Simulation summary

[optB88-vdW] GaAuTeSe (space group I212121): average volume per atom = 28.7 Å3/atom
[HSE06] ZnC4H4O4 (space group C2): calculated band-gap energy = 6.89 eV
[N12] InZrTi (space group I4mm): calculated band-gap energy = 0.00 eV
[HSE03] Mg2SeTe (space group I-42d), biaxial ε_∥ = +1.5%, (100) plane: calculated band-gap energy = 3.00 eV
[optB88-vdW] Rh3Zn (space group I4/mmm): average volume per atom = 14.0 Å3/atom
[LDA] AuTiZr (space group I4mm): Debye characteristic temperature from elastic data = 294.5 K
[PET-MAD-S 1.6+D3(BJ) (machine-learned potential)] CaFe2O4-type In2SrO4: average volume per atom = 13.1 Å3/atom; vs lab value: volume = 13.10 Å³/atom (diffraction)
[MS0] Ga3In3SSe5 (space group Cm): direction-averaged hole mass m_h (harmonic mean) = 0.321 m₀
[r2SCAN+SOC] Si3Ge7 (space group R3m), biaxial ε_∥ = +2%, (0001) plane: average volume per atom = 22.7 Å3/atom
[LDA] ZrLiCsF6 (space group P312) (remark: doubtful): m_e* = 1.21 m₀
[mBJ] Cd2Sn2AsP3 (space group C2): m_e* = 0.09 m₀
[TM] Ni2Y3O6 (space group I4/mmm) (remark: doubtful: it includes the strain energy of another functional's geometry): formation enthalpy = -2.67 eV/atom
[rVV10] Cu2N2C2SO (space group Pm): Debye characteristic temperature from elastic data = 177.3 K
[HISS] MoFr2OI5 (space group I4mm) (remark: not the ground state): calculated band-gap energy = 2.14 eV
[GFN1-xTB (tight binding)] 3R-MoS2, at 4 GPa (remark: doubtful: it relaxed to a cell whose proportions differ from the given one's by over 8%): average volume per atom = 16.7 Å3/atom; vs lab value: MoS2 (R3m) at ambient pressure: volume = 17.61 Å³/atom (diffraction)
[PBEsol] NaBeSb (space group P63/mmc): lowest zone-center optical phonon frequency (negative if imaginary) = 48.60 cm⁻¹, directionally averaged lattice thermal conductivity κ_L at 300 K = 6.607 W/(m·K), κ_L (⊥ c, 300 K) = 9.239 W/(m·K), lattice contribution to the c-axis thermal conductivity at 300 K = 1.344 W/(m·K), mean κ_lat of the monoisotopic crystal at T = 300 K = 6.658 W/(m·K)